Task: estimate the MACE-MPA-0 (machine-learned potential) result for Ag$_{5}$Cu (Pmmm, #47).
Answer: G$_{VRH}$ 24.39 GPa, Young's modulus E in the Hill approximation 66.93 GPa, ν$_{H}$ 0.372, longitudinal sound velocity v$_{l}$ (polycrystalline) 3.502 km s⁻¹, polycrystalline shear wave velocity 1.582 km s⁻¹ and elastic-constant Debye temperature T$_{D}$ 206.1 K

Task: estimate the PBEsol result for TiZn$_{2}$ (P$\bar{6}$2m, #189) (remark: doubtful).
Answer: phonon contribution to the basal-plane electrical resistivity at 300 K 70.45 micro-ohm cm, phonon-induced electrical resistivity in the c direction at 300 K 27.71 micro-ohm cm, λ$_{e}$-ph 0.188 and electron mean free path at 300 K 5.631 nm

Task: estimate the PBEsol result for Mn$_{2}$InGa$_{2}$ (Cmmm, #65) (remark: not the ground state).
Answer: longitudinal sound velocity v$_{l}$ (polycrystalline) 4.043 km s⁻¹, polycrystalline shear wave velocity 2.078 km s⁻¹ and elastic-constant Debye temperature T$_{D}$ 279.6 K

Task: estimate the MACE-MPA-0 (machine-learned potential) result for hexagonal Ga$_{2}$S$_{3}$ (P6$_{1}$, #169) (+2% biaxial strain in the (0001) plane).
Answer: total energy per atom referenced to zero strain 3.350 meV/atom and direction-averaged in-plane stress σ$_{ip}$ (positive for tension) 1.078 GPa

Task: estimate the PBEsol result for TaAg$_{2}$Ga$_{3}$ (P4mm, #99).
Answer: heat of formation 0.0 eV atom⁻¹

Task: estimate the HSE06 result for ordered Hg$_{0.75}$Zn$_{0.25}$Se$_{0.25}$S$_{0.25}$Te$_{0.5}$ (Amm2, #38).
Answer: conduction-band effective mass 0.04 m₀

Q: What does r2SCAN+SOC give for Ti$_{2}$PtN (R$\bar{3}$m, #166)?
A: The calculated bandgap is 0.0 eV.

Task: estimate the PBEsol result for Y2PtN2 (I4/mmm).
Answer: density of states within about 0.2 eV of the Fermi energy 0.144 states/eV per atom, G$_{VRH}$ 93.77 GPa, Young's modulus E in the Hill approximation 237.0 GPa, C$_{11}$ 285.4 GPa, C$_{12}$ 99.42 GPa and C$_{13}$ 85.15 GPa

Task: estimate the HSE06 result for Si3GeSn2 (P3m1) (-1.5% biaxial strain in the (0001) plane).
Answer: calculated bandgap 0.6 eV

Q: What does PBEsol give for Y$_{4}$GaSi$_{3}$ (Cm, #8) (remark: doubtful: it relaxed to a cell whose proportions differ from the given one's by over 8%)?
A: The incompressibility is 90 GPa.

Q: What does PET-MAD-S 1.6+D3(BJ) (machine-learned potential) give for Zn$_{6}$Te$_{5}$S (Cm, #8) (+2% biaxial strain in the (001) plane)?
A: The cell volume per atom is 27 Å³/atom.

Q: What does PET-OMat-S (machine-learned potential) give for SrAg$_{5}$ (F$\bar{4}$3m, #216) (at 1 GPa)?
A: The cell volume per atom is 21 Å³/atom.
As measured, SrAg5 (P6/mmm) at ambient pressure has a volume of 21.29 Å³/atom (diffraction).

Task: estimate the SevenNet-l3i5 (machine-learned potential) result for LiSiNO (R3m, #160) (remark: without LO-TO splitting).
Answer: highest phonon wavenumber at q = 0 (without LO–TO splitting) 1020 cm^-1

Task: estimate the PBEsol result for TaAgCu$_{2}$ (I4/mmm, #139) (on the lattice of TaRuCu2).
Answer: (ρλ)_ab 8.176 10⁻¹⁶ Ω m² and ρλ figure of merit for c-axis transport 14.61 10⁻¹⁶ Ω m²

Task: estimate the r2SCAN result for LaYSbSe (P2/m, #10).
Answer: mean interatomic distance between lanthanum and its 6 nearest neighbouring atoms 3.092 angstrom and mean interatomic distance between yttrium and its 6 nearest neighbouring atoms 3.091 angstrom

Q: What does PET-MAD-S 1.6 (machine-learned potential) give for BaAu2InSn (I-4m2)?
A: The G$_{VRH}$ is 20.62 GPa, the Young's modulus E in the Hill approximation is 55.58 GPa, the C$_{11}$ is 89.35 GPa, the C$_{12}$ is 34.71 GPa, the C$_{13}$ is 55.48 GPa and the C$_{33}$ is 78.95 GPa.

Q: What does GW (G0W0@r2SCAN) give for thortveitite-type In$_{2}$Si$_{2}$O$_{7}$ (-0.8% uniaxial strain along [010])?
A: The calculated bandgap is 5.3 eV.

Q: What does PBEsol give for AgCu$_{3}$O$_{2}$ (P2, #3) (on the lattice of InCu3O2)?
A: The calculated lowest direct band-gap energy E$_{dir}$ is 0.287 eV.

Task: estimate the TPSS result for Cd3PbSe4 (R3m) (remark: doubtful: it includes the strain energy of another functional's geometry).
Answer: heat of formation -0.5 eV atom⁻¹

Task: estimate the r2SCAN result for Lu$_{2}$BiTe (C2/m, #12).
Answer: cell volume per atom 29 Å³/atom

Q: What does SCAN+rVV10 give for NbTiRuC (P-6m2)?
A: The heat of formation is -0.6 eV atom⁻¹.

Q: What does PBEsol give for MoIr$_{2}$Cu (P4/mmm, #123) (remark: without LO-TO splitting)?
A: The highest phonon wavenumber at q = 0 (without LO–TO splitting) is 241 cm^-1.

Q: What does MACE-MPA-0 (machine-learned potential) give for NaGaSe$_{2}$O$_{8}$ (C2/m, #12)?
A: The incompressibility is 35 GPa.

Task: estimate the DD-r2SCANH result for Pb$_{6}$SiO$_{8}$ (F$\bar{4}$3m, #216).
Answer: calculated bandgap 3.8 eV

Q: What does HSEsol give for Rh$_{5}$Pt (P4/mmm, #123) (on the lattice of Pd5Pt) (remark: doubtful: it relaxed to a cell whose proportions differ from the given one's by over 8%)?
A: The density of states within about 0.2 eV of the Fermi energy is 1.036 states/eV per atom.

Q: What does PBEsol give for Cs$_{2}$CaI$_{4}$ (I4/mmm, #139) (+1.6% biaxial strain in the (001) plane, other dimensions held)?
A: The total energy per atom referenced to zero strain is 2.362 meV/atom and the direction-averaged in-plane stress σ$_{ip}$ (positive for tension) is 0.458 GPa.

Task: estimate the SCAN result for Li$_{2}$TiF$_{6}$ (Fm$\bar{3}$m, #225).
Answer: optical transition energy (median) 9.251 eV

Q: What does r2SCAN give for RbRhTe$_{2}$ (R3m, #160) (remark: doubtful: two programs disagree under PBEsol)?
A: The heat of formation is -0.7 eV atom⁻¹.

Q: What does BEEF-vdW give for La4Cu2LiZnSi4 (Imm2)?
A: The heat of formation is -0.6 eV atom⁻¹.

Task: estimate the PBEsol result for ordered AlP$_{0.5}$Sb$_{0.5}$ (P3m1, #156) (+3% uniaxial strain along [11-20], other dimensions held) (remark: doubtful: the gap is so narrow that the bands may be crossed or inverted).
Answer: calculated lowest direct band-gap energy E$_{dir}$ 0.062 eV

Q: What does HSE06 give for W$_{2}$CuPt (Pmmm, #47)?
A: The cell volume per atom is 15 Å³/atom.

Task: estimate the RPA@r2SCAN result for NiB (Pnma).
Answer: heat of formation -0.1 eV atom⁻¹
When NiB (Cmcm) is measured, the formation enthalpy is -46 kJ/mol, or -0.2384 eV/atom (quoted from thermochemical reference data).